{"formula": "Mo5B6", "sg": "Cmmm", "xc": "r2SCAN with the coupling to phonons", "linear specific heat coefficient γel (r2SCAN, incl. any SOC correction) [mJ/(mol K²)]": 17.70}
{"formula": "Pr2ZnSb4", "sg": "P-4m2", "xc": "Meep, on r2SCAN", "wire-grid PER at 365 nm [dB]": 34.7, "wire-grid transmittance T at λ = 365 nm [%]": 64}
{"formula": "NaSrBP2O8 (3 1 -1)", "sg": "Cc", "xc": "DFT (r2SCAN)", "surface energy per unit area [J m⁻²]": 0.7}
{"formula": "YGaTeO6", "sg": "P-31c", "xc": "DFT (r2SCAN)", "volume per atom [A^3/atom]": 12}
{"formula": "Y4O4S3", "sg": "Amm2", "xc": "r2SCAN with independent particles and HSE06's gap", "Abbe number Vd": 15.7, "polarization-dependent absorption edge shift [eV]": 0.62, "IPA optical dielectric constant": 5.25, "photovoltaic efficiency limit for an absorber thickness of 500 nm [%]": 0.3, "absorption coefficient at 589 nm [per μm]": 0.00}
{"formula": "Ca3(BO3)P", "sg": "P63/mmc", "xc": "phonons at Γ and the response to a field (r2SCAN+rVV10)", "static dielectric constant εs (AMSET input)": 12.9, "ħω_po [meV]": 48}
{"formula": "Gd2ZrO5", "sg": "Cmcm", "xc": "Boltzmann equation in the hybrid HSE06", "off-diagonal share of the lattice thermal conductivity at room temperature in an HSE06 BTE calculation [%]": 3.52, "mean ratio of phonon linewidth to phonon frequency at room temperature from the Boltzmann equation with HSE06 force constants [%]": 2.02}
{"formula": "ordered Mg0.2Hg0.8Te", "sg": "I-4m2", "case": "temperature: 300", "xc": "Boltzmann equation in the hybrid HSE06", "mean ratio of phonon linewidth to phonon frequency at room temperature from the Boltzmann equation with HSE06 force constants [%]": 4.65}
{"formula": "zinc aluminum telluride", "sg": "I-4", "xc": "r2SCAN+rVV10", "shear modulus μ [GPa]": 23, "Young's modulus of elasticity [GPa]": 56}
{"formula": "half-Heusler TiNiSb", "xc": "r2SCAN, at 300 K with vibrations", "vibrationally corrected r²SCAN volume at room temperature [A^3/atom]": 17.45, "experiment": "volume = 16.92 Å³/atom (diffraction)"}
{"formula": "ordered SrHf0.75Ti0.25O3", "sg": "P-1", "xc": "PBE0", "calculated band gap with SOC [eV]": 5.12, "density ρ [g/cc]": 7.08, "E_compound − E_competing phases [meV atom⁻¹]": 14}
{"formula": "Hf2N2S", "sg": "Immm", "xc": "r2SCAN+rVV10", "density ρ [g/cc]": 8.43, "E_compound − E_competing phases [meV atom⁻¹]": 68, "cohesive energy (E_coh) [eV atom⁻¹]": 7.19}
{"formula": "GaTi3N2", "sg": "P63/mmc", "xc": "DFT (r2SCAN)", "spectral width of the hyperbolic region [eV]": 0.00, "metric chroma (C*)": 4, "CIE L*": 81, "a* (+ red, − green)": 3, "b* (yellowness/blueness)": 2, "smallest eigenvalue of the plasma frequency tensor [eV]": 2.55}
{"formula": "TiTaSbO6", "sg": "P-1", "xc": "r2SCANh", "ΔEf [eV atom⁻¹]": -2.7}
{"formula": "ScNb2O6", "sg": "P42/mnm", "case": "(100) surface", "xc": "DFT (r2SCAN)", "surface energy per unit area [J m⁻²]": 0.8}
{"formula": "Hg2ZnS3", "sg": "Imm2", "xc": "DD-RSH-CAM with spin-orbit coupling", "calculated DD-RSH-CAM Eg(min. direct) − Eg(fundamental) [eV]": 0.00}
{"formula": "BiIn2Te3", "sg": "P-3m1", "xc": "r2SCAN+rVV10", "imaginary part of the interband dielectric function averaged over 800–2500 nm": 33.0, "⟨σ_abs⟩/V over the 700–1350 nm band for a small sphere in H₂O [μm² per μm³]": 3.4, "⟨σ_abs⟩/V over the 400–700 nm band for a small sphere in H₂O [μm² per μm³]": 11.0}
{"formula": "AgInGeSe4", "sg": "I-4", "xc": "DFT (r2SCAN)", "r2SCAN phonon thermal conductivity in the a direction at room temperature from Boltzmann transport theory [W/(m·K)]": 2.18, "κL along b at room temperature (r2SCAN, phonon BTE) [W/(m·K)]": 2.18, "lattice thermal conductivity κL in the c direction at room temperature from the phonon BTE with the r2SCAN functional [W/(m·K)]": 2.07, "phonon mean free path at 50% cumulative lattice thermal conductivity at room temperature (BTE, r2SCAN) [nm]": 77.6, "isotopically pure average lattice thermal conductivity at room temperature (r2SCAN, BTE) [W/(m·K)]": 2.16, "4-phonon to total scattering rate ratio for heat-carrying modes (phonon BTE, r2SCAN, 300 K) [%]": 16.2}
{"formula": "chromium sesquioxide", "sg": "R-3c", "xc": "r2SCAN+U", "magnetization M [μB per atom]": 0.0}
{"formula": "BaCdPF", "sg": "P4/nmm", "xc": "hybrid DFT (HSE06)", "volume per atom [A^3/atom]": 23}
{"formula": "ThZnGe2", "sg": "I4/mmm", "xc": "r2SCAN+rVV10", "bulk modulus B [GPa]": 99}
{"formula": "Ga2Se5", "sg": "C2/m", "xc": "HSE06 with spin-orbit coupling", "HSE06 direct–fundamental gap difference including SOC [eV]": 0.37, "HSE06 band gap reduction due to spin-orbit coupling [eV]": 0.03}
{"formula": "Zn2TeO5", "sg": "C2/c", "xc": "Boltzmann equation in r2SCAN", "relative coherence contribution to the lattice thermal conductivity at room temperature (BTE, r2SCAN) [%]": 14.65, "max/min LTC anisotropy at room temperature (DFT-r2SCAN + BTE)": 1.62, "κ_lat along the lowest-conductivity axis (T = 300 K, r²SCAN) [W/(m·K)]": 2.55, "average relative linewidth ⟨Γ/ω⟩ at room temperature from the r2SCAN phonon Boltzmann equation [%]": 3.04, "direction-averaged lattice contribution to the thermal conductivity at room temperature from Boltzmann transport theory at the r2SCAN level [W/(m·K)]": 3.32}
{"formula": "Ca3AgSn3", "sg": "Imm2", "xc": "DFT (r2SCAN)", "ρph(300 K) along the best-conducting direction (r2SCAN) [uOhm cm]": 49.73, "r2SCAN electrical resistivity anisotropy ratio (max/min)": 25.56, "electrical resistivity due to phonon scattering at 77 K, calculated with Ziman's formula and the r2SCAN functional [uOhm cm]": 19.20, "temperature coefficient of resistivity (TCR) due to electron-phonon scattering at room temperature [% per K]": 0.343, "electron transport lifetime τtr at room temperature (Drude model, r2SCAN) [fs]": 7.3, "ħω_p (r²SCAN) [eV]": 2.74}
{"formula": "CaZn2Te3", "sg": "Cc", "xc": "r2SCAN+rVV10", "bulk modulus B [GPa]": 36}
{"formula": "CaY2BeO5", "sg": "Pna21", "xc": "DFT (r2SCAN)", "volume per atom [A^3/atom]": 11}
{"formula": "Cu3TaSe2S2", "sg": "Cmm2", "xc": "hybrid DFT (HSE06)", "calculated electronic band gap [eV]": 2.6}
{"formula": "Lu3CuO6", "sg": "P-1", "xc": "r2SCAN+U+rVV10", "ΔEf [eV atom⁻¹]": -3.1}
{"formula": "PbGe(BO3)2", "sg": "R-3", "xc": "hybrid DFT (HSE06)", "largest principal value of the lattice thermal conductivity tensor at room temperature (HSE06, phonon BTE) [W/(m·K)]": 5.90}
{"formula": "Cd6PdO8", "sg": "Fm-3m", "case": "(311) surface", "xc": "DFT (r2SCAN)", "surface energy per unit area [J m⁻²]": 1.4}
{"formula": "InAlO3", "sg": "P63/mmc", "xc": "r2SCAN+rVV10", "volume per atom [A^3/atom]": 11}
{"formula": "copper cadmium germanium sulfide", "sg": "I-42m", "xc": "hybrid DFT (HSE06)", "calculated electronic band gap [eV]": 1.6, "experiment": "Cu2CdGeS4 (orthorhombic, Pmn21): band gap = 2.05 eV"}